DFT results

When rutile germania ((001)-plane biaxial strain: +1%, cell clamped out of plane) is calculated with PBEsol (remark: without LO-TO splitting), the highest zone-center phonon frequency is 792 cm-1. As measured, unstrained GeO2 (rutile, P42/mnm) has a highest zone-centre phonon of 870 cm⁻¹ (single crystal, B2g, Raman).
We ran PBE on CuAl in P-6m2 (-1.5% uniaxial strain along [0001]) (remark: without LO-TO splitting) and found that its highest zone-center phonon frequency is 313 cm-1.
We ran PBEsol on ZrHfPb2O6 in P4/mmm (remark: without LO-TO splitting) and found that its highest zone-center phonon frequency is 758 cm-1.
We ran PET-OMat-S (machine-learned potential) on wurtzite indium(III) nitride in P63mc (remark: without LO-TO splitting) and found that its highest zone-center phonon frequency is 537 cm-1. When InN (F-43m) is measured, the highest zone-centre phonon is 457 cm⁻¹ (film, Raman scattering).
We ran PBE on Rh3YC in Pm-3m (+3% uniaxial deformation along [111]) (remark: without LO-TO splitting) and found that its highest zone-center phonon frequency is 323 cm-1.
We ran PBEsol on MgCaS2 in R-3m (cell parameters taken from SrMgS2) (remark: without LO-TO splitting) and found that its highest zone-center phonon frequency is 287 cm-1.
We ran MACE-MPA-0 (machine-learned potential) on HgCuO2 in P3m1 (remark: without LO-TO splitting) and found that its highest zone-center phonon frequency is 470 cm-1.
When wurtzite aluminum nitride ((0001) biaxial strain, ε = -0.8%) is calculated with AM05 (remark: without LO-TO splitting), the highest zone-center phonon frequency is 725 cm-1. In experiments on AlN (F-43m), the highest zone-centre phonon is 646 cm⁻¹ (film, infrared spectroscopic ellipsometry).